First-principles data

Within a learned potential, at 300 K with vibrations, on a structure that the potential relaxed and DFT didn't, delafossite CuCrO₂ is found to have a mean atomic volume at T = 300 K from a machine-learned force field with lattice vibrations of 10.93 Å³ per atom. When CuCrO2 (R-3m) is measured, the volume is 10.91 Å³/atom (diffraction).
Within r²SCAN, Ti₃NiAl₅ intermetallic (space group Imma) is found to have a K_0 of 129 GPa.
Within r²SCAN, CsMnCrTe2 (space group Cccm) is found to have a mass density of 5.15 g/cm3, a decomposition energy (negative if stable) of 19 meV atom⁻¹ and a cohesive energy per atom of 3.17 eV atom⁻¹.
the yttrium thorium tungsten nitride YThW₂N₆ (space group Imm2) was studied in GGA-PBE, where its formation energy from the elements equals -1.03 eV atom⁻¹.
johannsenite (CaMnSi₂O₆) was studied in r²SCAN+U+rVV10, where its calculated VBM–CBM gap equals 3.57 eV.
Within r²SCAN+rVV10, Sb₂O₂S (space group Cc) is found to have a mass density of 4.46 g/cm3, a decomposition energy (negative if stable) of 137 meV atom⁻¹ and a cohesive energy per atom of 3.81 eV atom⁻¹.
CaMoO3 (space group P-1) was studied in r²SCAN+U, where its formation energy from the elements equals -2.57 eV atom⁻¹. When CaMoO3 (Pnma) is measured, the formation enthalpy is -1238 kJ/mol.
the vanadium oxide VO₂ (space group P2₁/c) was studied in HSE, where its formation energy from the elements equals -2.59 eV atom⁻¹. Measurements on it find a formation enthalpy of -341.1 kcal/mol for V2O4 (α, 298 K).